Computed values

PBE+D3(BJ) run on ordered W₀.₅Mo₀.₅Te₂ (Pmn2₁) (remark: without LO-TO splitting) finished: top zone-centre optical mode = 270 cm-1
RPBE run on Ag1 Mg1 N1 (Pnma), (0 1 0) facet, 3.6-Å-thick slab finished: electron affinity χ = 3.39 eV
DFT (PBE) run on face-centered cubic cadmium (remark: doubtful) finished: N(E) within ~0.4 eV of EF = 0.377 states/eV per atom
r2SCAN+rVV10 run on chromium trioxide (Ama2), N substitutional on O (N_O) (site 2 of 3), 16.7% N doping finished: lattice parameter a = 5.756 Å, unit-cell edge length b = 8.288 Å, lattice parameter c = 4.577 Å, mean shortest interatomic distance from the doping site = 1.618 Å, relative variation of the volume per atom = -0.615 %
rev-vdW-DF2 run on WMoO6 (Pm) finished: mean atomic volume = 12.7 Å³/atom
r2SCAN meta-GGA run on ordered Al₂.₅In₀.₅NP₂ (Pm) finished: calculated VBM–CBM gap = 0.87 eV
PBE+D3(BJ) run on In1 Sc1 Te3 (Cm), 2D slab, 3-layer slab (remark: doubtful) finished: workfunction = 4.70 eV
mBJ run on AlB3N4 (Pm), Ge substituting for Al, 1 in 4 finished: total spin moment per cell = 1 μB, max. atomic spin moment ms = 0.295 μB
r2SCAN+rVV10 run on Ag1 Au3 Pd2 (C2/m), (0 1 0) facet, 12.8-Å-thick slab (remark: doubtful: it includes the strain energy of another functional's geometry) finished: γ_surf = 1.70 J m⁻²
DFT-LDA run on Janus PtSSe, 2D slab, layer number N = 1 (remark: doubtful) finished: VBM depth below vacuum = 6.53 eV
PET-OMAD-S (machine-learned potential) run on C54 titanium disilicide, (1 0 0) facet, 7.2-Å-thick slab finished: γ_surf = 2.28 J m⁻²
r2SCAN meta-GGA run on Pb3 Si5 (Pmm2), P substitutional on Si (P_Si) (site 2 of 5), 1 of 20 replaced finished: N(E) within ~0.4 eV of EF = 0.297 states/eV per atom
DFT (PBE) run on WTiSe4, sheet finished: N(E) within ~0.4 eV of EF = 0.561 states/eV per atom
PET-OMat-S+D3(BJ) (machine-learned potential) run on ordered WSe₁.₅Te₀.₅ (Pmc2₁) finished: incompressibility = 52 GPa
DFT (PBE) run on La1 P2 Ru2 (I4/mmm) finished: N(E) within ~0.4 eV of EF = 0.501 states/eV per atom
r2SCAN meta-GGA run on CdAs2 (I4122), neutral As interstitial, 24-atom cell finished: maximum host-atom displacement Δr_max = 0.929 Å
r2SCAN meta-GGA run on cadmium chloride (R3̄m), 2D slab, 3-layer slab finished: electron affinity χ = 3.99 eV
DFT (PBE) run on La1 Mg7 (P4/mmm), neutral vacancy on the Mg sublattice (V_Mg) (site 2 of 4), La-rich chemical potentials, 64 atoms per supercell, biaxial ε∥ = +2% in (001) (remark: doubtful: it includes the strain energy of another functional's geometry) finished: formation energy E_f = 1.64 eV
PET-OMAD-S (machine-learned potential) run on beta-diniobium nitride (P3̄1m), (101̄0) facet, 4.6-Å-thick slab finished: γ_surf = 2.54 J m⁻²
r2SCAN meta-GGA run on Al1 As3 Ga2 (P3m1), Pb substitutional on Ga (Pb_Ga) (site 1 of 2), 1 of 8 replaced finished: substitution energy E_sub = 1.98 eV
DFT (PBE) run on Hf4AlN3 (P63/mmc), neutral Hf vacancy (6-fold site), 48-atom cell, from the pure elements (remark: doubtful) finished: formation energy E_f = 2.67 eV
WC run on N2 O1 Ti2 (Cmc2₁) finished: calculated VBM–CBM gap = 2.08 eV
DFT (PBEsol) run on ordered Hf₀.₅Zr₀.₅GeO₄ (Pm) finished: mean atomic volume = 11.3 Å³/atom
MACE-MPA-0 (machine-learned potential) run on cubic CsO₄Cl finished: mean atomic volume = 22.1 Å³/atom [lab value: volume = 21.01 Å³/atom (diffraction)]